Simulation summary

1. BaAgO2 [Cmcm, #63]: PET-OMAD-S (machine-learned potential) atomic volume 17.8 Å³ per atom
2. Li4InVO6 [Cm, #8]: PBE+U atomic volume 12.3 Å³ per atom
3. TiGeO4 [Cmmm]: r2SCAN+rVV10 atomic volume 9.8 Å³ per atom
4. Sc4AlInN6 [C2/m, #12]: CHGNet 0.3.0 (machine-learned potential) atomic volume 11.2 Å³ per atom
5. InGa5P3Sb2As [Pm, #6]: PET-OMat-S (machine-learned potential) atomic volume 25.1 Å³ per atom
6. Li2TaNbO6 [Amm2, #38]: DFT-PBE atomic volume 14.4 Å³ per atom
7. Sb2Se3 [Pnma, #62]: CHGNet 0.3.0+D3(BJ) (machine-learned potential) atomic volume 24.5 Å³ per atom [lab value: volume 27.09 Å³/atom (diffraction)]
8. PdPt3As8 [R-3, #148]: PET-OMAD-S (machine-learned potential) atomic volume 17.9 Å³ per atom